{"formula": "trigonal YLa5O9", "sg": "P3m1, #156", "xc": "DFT (PBE)", "computed smallest direct gap [eV]": 3.888}
{"formula": "rhombohedral ordered In0.5Al0.5P", "sg": "R3m, #160", "case": "-1.2% axial strain in the [11-20] direction", "xc": "DFT (r2SCAN)", "mean electron mass [m_e]": 0.36}
{"formula": "InGaAlP3", "sg": "Imm2", "xc": "GFN1-xTB (tight binding)", "elastic Debye temperature [K]": 353.2}
{"formula": "orthorhombic PtRu3", "sg": "Pmm2, #25", "xc": "DFT (r2SCAN)", "energy of formation [eV/atom]": 0.05}
{"formula": "rhombohedral ordered Si0.5Ge0.5", "sg": "R3m, #160", "xc": "DFT (PBE)", "mean electron mass [m_e]": 0.26}
{"formula": "elpasolite cesium lithium yttrium chloride", "sg": "Fm-3m, #225", "case": "-1.6% axial strain in the [001] direction", "xc": "HSE06@PBE", "computed band gap [eV]": 6.53, "observed": "unstrained Cs2LiYCl6 (Fm-3m): band gap 7.5 eV (estimate from optical spectroscopy)"}
{"formula": "tetragonal ScNaK2F6", "sg": "P4/mmm, #123", "case": "ordered, space group P4/mmm, 67% unlike pairs", "xc": "PBE0", "remark": "doubtful: it includes the strain energy of another functional's geometry", "energy relative to the Fm-3m order [meV/atom]": 59.37}
{"formula": "TiMn2", "sg": "P63/mmc", "xc": "PET-OMat-S (machine-learned potential)", "volume [Å³/atom]": 12.6, "observed": "volume 13.27 Å³/atom (diffraction)"}